DFT results

VAl2 [Cmmm]; HSE06; mean atomic volume 14.3 Å³ per atom
rhombohedral CuGePO [R3m, no. 160]; HSE06; mean atomic volume 16.0 Å³ per atom
GaAl3AsSb3 [Amm2]; PET-OMAD-S (machine-learned potential); mean atomic volume 27.5 Å³ per atom
rhombohedral Y₆WO₁₂ [R3̄, no. 148], under biaxial strain of -3% in the (112̄0) plane; PET-MAD-S 1.6 (machine-learned potential); mean atomic volume 13.1 Å³ per atom [experimental value: unstrained Y6WO12 (R-3): volume 13.45 Å³/atom (diffraction)]
tetragonal AgSc₂AsSe₂ [I4̄m2, no. 119], +1% [100] uniaxial strain; vdW-DF3-opt2; mean atomic volume 27.5 Å³ per atom
monoclinic Sn₃S₄Se₂ [Cm, no. 8]; HSE06+D3(BJ); mean atomic volume 22.7 Å³ per atom
orthorhombic SrSnSSe [Pmm2, no. 25]; optB88-vdW; mean atomic volume 28.7 Å³ per atom
cubic CdLu₃N [Pm3̄m, no. 221]; TM; mean atomic volume 20.5 Å³ per atom
orthorhombic MgTlInSnS₄ [I222, no. 23]; r²SCAN; mean atomic volume 25.4 Å³ per atom
hexagonal Nb₂ZnC [P6₃/mmc, no. 194], under biaxial strain of +2% in the (101̄0) plane; r²SCAN; mean atomic volume 14.9 Å³ per atom
CoPtSe4 [P2/m], +3% uniaxial strain along [010]; rVV10; mean atomic volume 20.4 Å³ per atom
rutile TaO₂; HSE06; mean atomic volume 11.7 Å³ per atom [experimental value: TaO2 (I41/a): volume 11.31 Å³/atom (diffraction)]
Cu3O [P-31m]; HSE06; mean atomic volume 11.0 Å³ per atom
monoclinic Y₂Se₃ [C2/m, no. 12]; r²SCAN; mean atomic volume 28.9 Å³ per atom
cubic LaCu₄In [F4̄3m, no. 216], under biaxial strain of +1% in the (001) plane; PET-OMat-S (machine-learned potential); mean atomic volume 17.1 Å³ per atom
PbB2ZrSO5 [P1]; PBEsol; mean atomic volume 13.8 Å³ per atom